DFT results

compound & space group & theory & remark & computed bandgap energy [eV] & expt. \\
\hline
Ta$_{2}$Si$_{2}$C$_{5}$ & P$\bar{3}$m1 & DFT-r2SCAN & - & 0.00 & - \\
RbGdIn$_{7}$Ga$_{3}$Te$_{12}$ & C2 & DFT-HSE06 & - & 0.56 & - \\
Cs$_{4}$GeTe$_{4}$ & P$\bar{4}$3n & DFT-HSE06 & - & 2.36 & - \\
NbIn$_{7}$Sb$_{8}$ & F$\bar{4}$3m & DFT-HSE06 & - & 0.83 & - \\
HgZnSe$_{2}$ & I$\bar{4}$2d & G0W0 with spin-orbit coupling & - & 0.91 & - \\
MoC & P42mc & DFT-r2SCAN & - & 0.00 & MoC (NaCl type, Fm-3m): band gap 0 eV (a metal, no gap) \\
Ca$_{5}$Lu$_{2}$O$_{8}$ & Immm & DFT-HSE06 & - & 4.76 & - \\
SnSeS & Pnma & DFT-HSE06 & - & 0.87 & SnSeS (alloy, P-3m1): band gap 1.59 eV (nanostructure, diffuse reflectance) \\
SrV$_{2}$O$_{5}$ & Pmmn & DFT-HSE06 & - & 3.34 & - \\
CaHf$_{2}$N$_{2}$ & R$\bar{3}$m & DFT-r2SCAN & - & 0.00 & - \\
CaY$_{6}$Mn$_{5}$O$_{18}$ & P1 & r2SCAN+U & - & 0.35 & - \\
BaTmCuS$_{3}$ & Cmcm & DFT-HSE06 & 4f levels left out & 2.08 & - \\
Cd7Zn2(OH)Se2S6Cl & P21/m & HSE06+D3 & - & 2.26 & - \\
Cs$_{2}$BaF$_{4}$ & I4/mmm & DFT-HSE06 & - & 6.98 & - \\
In$_{15}$Mo$_{8}$SbO$_{48}$ & Cmm2 & r2SCANh & - & 0.64 & - \\
KCu$_{6}$O$_{8}$ & I4/mmm & DFT-r2SCAN & - & 0.00 & - \\
orthorhombic perovskite SrHfO$_{3}$ & Pnma & DD-r2SCANH with spin-orbit coupling & - & 6.86 & SrHfO3 (Pnma): band gap 6.1 eV (film, spectroscopic ellipsometry) \\
MgIn2Te4 & R-3m & HSE06+D3 & - & 1.10 & - \\
HfNb$_{2}$O$_{6}$ & P4$_{2}$/mnm & DFT-HSE06 & - & 1.17 & - \\
spinel CdSc$_{2}$Se$_{4}$ & - & DFT-HSE06 & - & 1.37 & - \\
GaAsO$_{3}$ & R$\bar{3}$ & DFT-HSE06 & - & 4.94 & - \\
magnesite (MgCO3) & R-3c & r2SCAN+rVV10 & - & 5.81 & - \\
CsTaO$_{3}$ & P4mm & r2SCAN+rVV10 & - & 2.85 & - \\
CsNb$_{3}$O$_{6}$ & P6$_{3}$/mcm & DFT-r2SCAN & - & 0.30 & - \\
Cs$_{2}$Sn$_{2}$Te$_{3}$ & I2$_{1}$3 & r2SCAN+rVV10 & - & 0.95 & - \\
GdIn$_{7}$TeSe$_{19}$ & P2$_{1}$ & DFT-HSE06 & - & 1.74 & - \\
HfSn$_{3}$O$_{8}$ & Pmmm & DFT-HSE06 & - & 3.19 & - \\
BeSiP$_{2}$ & R32 & DFT-HSE06 & - & 1.05 & - \\
Ba$_{3}$ZnO$_{4}$ & R$\bar{3}$c & evGW0 & - & 4.11 & - \\
Sr$_{2}$NiO$_{3}$ & Immm & DFT-HSE06 & - & 2.75 & - \\
CuNbO3 & C2/m & r2SCAN+U & - & 1.63 & band gap 2.0 eV \\
Ba$_{4}$Bi$_{2}$O & I4mm & DFT-HSE06 & - & 1.07 & - \\